layered MnLi<sub>2</sub>O<sub>3</sub> [C2/m, No. 12] | PBE+U | density: 3.77 g/cm³; vs measured: density = 3.9 g/cm³ (monoclinic)
BeV2SiO8 [C2] | r²SCAN | density: 2.17 g/cm³ | energy above competing phases: 31 meV/atom | cohesive energy: 6.05 eV/atom
LiEuOTe [P4/nmm] | r²SCAN (remark: the magnetic order is undecided) | largest atomic moment: 6.14 μB | magnetisation: 0.86 T | size of the spin polarisation at Fermi level: 64 % | lead of parallel spins over the best other order: 1 meV per magnetic atom
FeBF<sub>5</sub> [C2/c, No. 15] | r2SCAN+U | volume: 13.1 Å³/atom
tetragonal Cr<sub>2</sub>FeO<sub>4</sub>, start: r²SCAN | G0W0@r2SCAN | band gap by G0W0 from r2SCAN: 1.54 eV | least direct gap within one spin by G0W0 from r2SCAN: 1.54 eV | splitting of the conduction edge between the spins by G0W0 from r2SCAN: 0.04 eV | splitting of the valence edge between the spins by G0W0 from r2SCAN: 2.22 eV; vs measured: Cr2FeO4 (Fddd): band gap = 2.5 eV (single crystal, 10 K, optical conductivity onset from reflectivity)
Ba3MnO5 [I4/mcm] | r2SCAN+U | calculated band gap: 1.36 eV
W<sub>3</sub>Ta<sub>2</sub>N<sub>4</sub> [P6<sub>3</sub>/mmc, No. 194], no spin | r²SCAN | energy of formation: -0.49 eV/atom
SnNb<sub>3</sub>H [P4<sub>2</sub>/mmc, No. 131], element: H | r²SCAN | energy above rivals once emptied of H: -69 meV per atom
AuLiS [Fddd, No. 70] | HSE | calculated least direct gap: 2.09 eV
LuScF6 [Fm-3m] | r²SCAN | density: 3.89 g/cm³ | energy above competing phases: 38 meV/atom | cohesive energy: 5.99 eV/atom
C38-type AlMnGe | r²SCAN | net moment: 0.80 μB/atom; vs measured: saturation moment per atom = 0.567 μB (Cu2Sb type, spontaneous moment)
NbMnBr<sub>6</sub> [P-31m, No. 162] | r2SCAN+U+rVV10 | calculated least direct gap: 0.39 eV
KSb<sub>2</sub>O<sub>3</sub>Br [R3m, No. 160] | r2SCAN+rVV10 | volume: 23.1 Å³/atom
RhPdK<sub>2</sub>F<sub>6</sub> [P4/m, No. 83] | r²SCAN | density: 4.41 g/cm³ | energy above competing phases: 105 meV/atom | cohesive energy: 3.76 eV/atom | states at Fermi level: 0.16 per eV per atom
PdGdKO<sub>3</sub> [C2/m, No. 12] | r2SCAN+rVV10 | largest atomic moment: 6.84 μB | magnetisation: 0.00 T | lead of parallel spins over the best other order: -2 meV per magnetic atom
Fe<sub>2</sub>Ca<sub>2</sub>O<sub>5</sub> [C2, No. 5] | r2SCAN+U | volume: 13.5 Å³/atom; vs measured: Fe2Ca2O5 (Pnma): volume = 12.40 Å³/atom (diffraction)